1. TaNb$_2$P$_3$ (space group C2): r²SCAN+rVV10 (remark: doubtful: it includes the strain energy of another functional's geometry) enthalpy of formation -1.09 eV per atom
2. SrMnC$_2$O$_6$ (space group R$\bar{3}$m): r²SCAN largest atomic spin magnetic moment 4.560 Bohr magnetons
3. Li$_2$ZrTeO$_6$ (space group R3): revTPSS average electron effective mass 0.81 m0
4. Zn$_2$Hg$_2$SeTe$_3$ (space group Pm): SevenNet-0 (machine-learned potential) enthalpy of formation -0.35 eV per atom
5. CuSbF$_2$I$_2$ (space group P4mm): PBE+D3(BJ) average DOS within approximately ±0.2 eV of the Fermi level 0.097 states/eV per atom
6. SnZrS$_4$, two-dimensional structure: PBEsol (remark: doubtful: the gap is so narrow that the bands may be inverted) directional harmonic mean hole mass ⟨1/m$_h$*⟩⁻¹ 0.317 m0
7. Ni3Sn2Sb2 (space group C2/m): r²SCAN crystal density 8.605 g/cm³, mean distance to the closest neighbouring atom 2.567 Å, lattice constant a 12.21 Å, cell parameter along the b axis 4.056 Å, unit-cell parameter c 5.236 Å, ∠(a, c) of the conventional cell 102.1 °
8. Hf$_3$Nb$_2$C$_5$ (space group R$\bar{3}$m), under 2.5 GPa pressure: PET-OMAD-S (machine-learned potential) mean atomic volume 11.6 Å^3/atom
9. ordered In$_{0.2}$Ga$_{0.8}$As (space group R3m): r²SCAN computed lowest direct band-gap energy E$_{dir}$ 0.441 eV; vs expt.: In0.2Ga0.8As (alloy, F-43m): band gap = 1.13 eV (film, 300 K, direct, epitaxial single crystal on (100) GaAs, n = 1e17 to 1e18 cm-3, electroreflectance)
10. Sb$_2$Te$_3$, two-dimensional structure: PBE computed lowest direct band-gap energy E$_{dir}$ 0.813 eV
11. WTiO$_4$ (space group Imm2): PBEsol lattice constant a 3.998 Å, cell parameter along the b axis 6.548 Å, unit-cell parameter c 7.355 Å, crystal density 5.101 g/cm³, mean distance to the closest neighbouring atom 1.872 Å, min. W–1NN distance 1.831 Å
12. CuSeS (space group Pca2$_1$): PBE computed energy band gap 0.00 eV; vs expt.: CuSeS (phase not stated): band gap = 0 eV (a metal, no gap)
13. LaTaO4 (space group P2/c): LAK computed lowest direct band-gap energy E$_{dir}$ 4.822 eV
14. Ga3Al2N5 (space group I-4m2), -1% uniaxial strain along [100]: mBJ computed lowest direct band-gap energy E$_{dir}$ 3.367 eV; vs expt.: Al0.4Ga0.6N (alloy, wurtzite, P63mc): band gap = 4.22 eV (film, 295 K, optical transmission)
15. Hf2ZrS2Se4, sheet, +2.25% uniaxial strain in its plane, at right angles to a shortest lattice vector: LDA (remark: doubtful) average electron effective mass 0.41 m0
16. EuGe$_2$ (space group P6/mmm), biaxially strained by +1% in the (0001) plane: PET-OMat-S (machine-learned potential) energy relative to the unstrained structure 1.777 meV per atom, average in-plane stress (tensile positive) 1.092 GPa
17. Cu$_4$CoO$_3$ (space group Ima2): PBE+U lattice constant a 7.337 Å, cell parameter along the b axis 5.847 Å, unit-cell parameter c 10.13 Å
18. Si$_3$C (space group R3m), under 10 GPa pressure: PBE average DOS within approximately ±0.2 eV of the Fermi level 0.232 states/eV per atom, average electron speed at the Fermi level 8.815 10⁵ m/s
19. BaCaZr2O6 (space group P4/mmm): mBJ average electron effective mass 0.61 m0
20. Li$_3$Ga (space group Fm$\bar{3}$m): PBE+D3 mean atomic volume 15.1 Å^3/atom
21. zinc-blende CdSe: PET-MAD-S 1.6 (machine-learned potential) mean atomic volume 28.9 Å^3/atom; vs expt.: CdSe (P63mc): volume = 28.05 Å³/atom (diffraction)
22. InCrBr$_3$ (space group P2$_1$/c), biaxially strained by -1.5% in the (001) plane: rev-vdW-DF2 maximum first-shell Cr–neighbour separation r$_{max}$ 2.564 Å, ε$_⊥$ (normal to the (001) plane) 1.841 %
23. In4P2AsSb (space group Cm): PET-OMAD-S (machine-learned potential) (remark: without LO-TO splitting) highest phonon wavenumber at q = 0 (without LO–TO splitting) 311 1/cm
24. Ta$_3$As$_5$ (space group Pmmm), under 12 GPa pressure: PBE average DOS within approximately ±0.2 eV of the Fermi level 0.522 states/eV per atom
25. CsFe$_3$F$_{10}$ (space group Pma2): r²SCAN largest atomic spin magnetic moment 4.270 Bohr magnetons
26. ZrTi2FeNi2 (space group P21/m), +1% biaxial strain in the (001) plane: PET-OMAD-S (machine-learned potential) energy relative to the unstrained structure 1.833 meV per atom, average in-plane stress (tensile positive) 2.048 GPa
27. ordered W$_{0.25}$Mo$_{0.75}$O$_3$, two-dimensional structure, uniaxial ΔL/L$_0$ = +0.5% along the in-plane direction orthogonal to a shortest lattice vector: HSEsol computed energy band gap 1.06 eV
28. ScZnAlO4 (space group R3m), -1.2% biaxial strain in the (0001) plane: PET-OMat-S (machine-learned potential) mean atomic volume 11.0 Å^3/atom
29. Cs$_2$Sn$_2$Cl$_3$Br$_3$ (space group Pmm2), biaxially strained by +2.4% in the (001) plane: PBEsol mean atomic volume 36.8 Å^3/atom
30. LaYAl$_2$O$_6$ (space group I$\bar{4}$2m): MACE-MPA-0 (machine-learned potential) lowest zone-center optical phonon frequency (negative if imaginary) -138.6 1/cm
31. Co4N (space group Pm-3m): PW91 computed energy band gap 0.00 eV
32. MgSiN$_2$ (space group P3m1), biaxially strained by +1.5% in the (0001) plane: PBE mean atomic volume 11.4 Å^3/atom